monoclinic HfZr₂Ti₃N₆ [Cm, monoclinic], (001) plane strained biaxially by +1.5%; PBEsol; volume: 11 Å³/atom
trigonal Mo₂PtSe₂Te₄ [P3m1, trigonal]; rev-vdW-DF2; formation energy: -0.2 eV/atom
Ta2CSi [R-3m]; PET-OMAD-S (machine-learned potential) (remark: without LO-TO splitting); highest zone-center phonon frequency: 681 cm-1
tetragonal PbTiO₂S [P4/mmm, tetragonal]; PBEsol; formation energy: -1.8 eV/atom
orthorhombic ZrNbSiGe [Pmm2, orthorhombic]; PET-OMAD-S (machine-learned potential); bulk modulus: 131 GPa
monoclinic Ge₃Sn₂SiN₈ [Pm, monoclinic], +3% strain applied along the [100] axis; PBEsol (remark: doubtful); hole mass (harmonic mean over directions): 1.805 m_e
hexagonal HfN [P6₃/mmc, hexagonal], (0001) plane strained biaxially by +3%; PBE (remark: doubtful: the k-mesh, or the interpolation on it, may be too coarse); density of states within about 0.2 eV of the Fermi level: 0.244 states/eV per atom; mean Fermi velocity: 5.128 10⁵ m/s
WB4 [Immm], -0.75% biaxial strain in the (001) plane; MACE-MPA-0 (machine-learned potential) (remark: without LO-TO splitting); highest zone-center phonon frequency: 810 cm-1
monoclinic Si₂CO₆ [C2, monoclinic], +2% strain applied along the [010] axis; PBE; lattice constant a: 7.652 Å; lattice constant b: 4.977 Å; lattice constant c: 5.102 Å; density: 2.807 g/cm³; mean distance to the nearest neighbour: 1.496 Å; shortest distance from O to its first shell of neighbours: 1.397 Å
tetragonal Al₅P₄As [I-4, tetragonal]; PBEsol; hole mass (harmonic mean over directions): 0.325 m_e; shear modulus (Hill average): 44.44 GPa; Young's modulus (Hill average): 113.3 GPa; elastic constant C11: 133.8 GPa; elastic constant C12: 53.83 GPa
trigonal Al₂NP [P3m1, trigonal], under biaxial strain of +2.4% in the (10-10) plane, other dimensions fixed; PET-MAD-S 1.6 (machine-learned potential); lowest optical phonon at the zone centre (negative if imaginary): 171.8 cm⁻¹
ScGe2BiSe5 [P3m1]; HSE06; calculated band gap: 0.0 eV
hexagonal Ba₆GaN₅ [P6₃/mcm, hexagonal]; PBE; bulk modulus: 51 GPa
GeGa2Te4 [I-4m2]; SevenNet-0 (machine-learned potential); lowest optical phonon at the zone centre (negative if imaginary): -50.55 cm⁻¹
monoclinic HfNbGe₂Si₂ [C2, monoclinic]; MACE-MPA-0 (machine-learned potential); formation energy: -0.4 eV/atom
trigonal Sr₂CaO₃ [P-3m1, trigonal], (0001) plane strained biaxially by +1.2%; GW (G0W0 from PBE); calculated smallest direct gap: 5.316 eV
tetragonal Ga₂O₂Se [I4/mmm, tetragonal]; PBE; volume: 14 Å³/atom
tetragonal Cu₂Mn₂AsP [P4mm, tetragonal]; PBEsol (remark: not the ground state); density: 7.705 g/cm³; mean distance to the nearest neighbour: 2.302 Å; lattice constant a: 3.425 Å; lattice constant c: 6.300 Å; mean distance from the P site to its 9 nearest neighbours: 2.404 Å
orthorhombic Ta₂O₅ [Pbam, orthorhombic], under biaxial strain of -3% in the (001) plane, other dimensions fixed; PBE0; calculated smallest direct gap: 5.182 eV; vs experiment: unstrained Ta2O5 (Amm2): band gap = 4.0 eV (powder, diffuse reflectance)
Zn5Se2Te3 [I-4m2]; PBEsol (remark: without LO-TO splitting); highest zone-center phonon frequency: 220 cm-1
hexagonal Ni₆CSi₂ [P-62m, hexagonal]; rSCAN; calculated band gap: 0.0 eV
antiperovskite Mn3GaC [Pm-3m], spins ferromagnetic; BLYP (remark: doubtful: it includes the strain energy of another functional's geometry); formation energy: 0.0 eV/atom
orthorhombic Sr₂BiTaO₆ [Pmm2, orthorhombic]; PBE (remark: doubtful: it includes the strain energy of another functional's geometry); formation energy: -2.4 eV/atom
In₃GaTe₂Se₂, 2D form; HSE06; calculated band gap: 2.1 eV
tetragonal HfZr₃O₈ [P-4m2, tetragonal]; revPBE; mean electron effective mass: 0.92 m_e
rock-salt RbCl, P = 4.5 GPa; SCAN; calculated band gap: 6.1 eV; vs experiment: RbCl (NaCl type, Fm-3m) at ambient pressure: band gap = 8.2 eV
InAlN2 [Pmc21], +0.8% biaxial strain in the (001) plane; PET-OMat-S (machine-learned potential) (remark: without LO-TO splitting); highest zone-center phonon frequency: 686 cm-1
rhombohedral WMo [R3, rhombohedral], (10-10) plane strained biaxially by -2.4%; MACE-MPA-0 (machine-learned potential); energy relative to the unstrained cell: 15.08 meV/atom; mean in-plane stress, positive in tension: -7.018 GPa
orthorhombic NaSr₂Fe₃O₆ [Fmmm, orthorhombic]; PBE+U; lattice constant a: 8.705 Å; lattice constant b: 11.30 Å; lattice constant c: 14.07 Å
AgAu4Pd [P-6m2]; revTPSS; density of states within about 0.2 eV of the Fermi level: 0.335 states/eV per atom
TiCoSi [P-62m], -0.5% biaxial strain in the (0001) plane; PBE (remark: without LO-TO splitting); highest zone-center phonon frequency: 437 cm-1
monoclinic Ir₇Ni [C2/m, monoclinic]; PET-OMat-S (machine-learned potential); bulk modulus: 311 GPa